Calculations on Sn6S2SeTe3 [C2/m] with mBEEF (remark: doubtful: it includes the strain energy of another functional's geometry) yield an E_form of -0.25 eV/atom.
Calculations on HgZnSe2 [P-4m2] with hybrid DFT (HSE06) yield a calculated minimum direct band gap of 0.890 eV.
With PET-MAD-S 1.6 (machine-learned potential), we obtain for Cd3Zn2STe4 [Cm] a lowest Γ-point phonon frequency excluding acoustic modes (imaginary reported as negative) of 31.01 1/cm.
Experimentally, unstrained YNbO4 (C2/c) has a band gap of 4.1 eV (powder, absorption edge and luminescence excitation). Calculations on tetragonal YNbO4 [I41/a] (+2.4% biaxial strain in the (001) plane) with GLLB-SC yield a calculated band gap of 6.41 eV.
Calculations on Ac4N2Se3 [C2/m] with TASK (remark: doubtful) yield a mh* (harmonic average over directions) of 1.388 m_0.
Calculations on NaBeN [P6_3/mmc] with r2SCAN+D3(BJ) yield an average electron effective mass of 0.31 m_0.
With hybrid DFT (HSE06), we obtain for In2AlBSb4 [Amm2] a V/N of 28.9 Å³ per atom.
With GAM, we obtain for HgZn2Te3 [Imm2] a bulk modulus B0 of 31 GPa.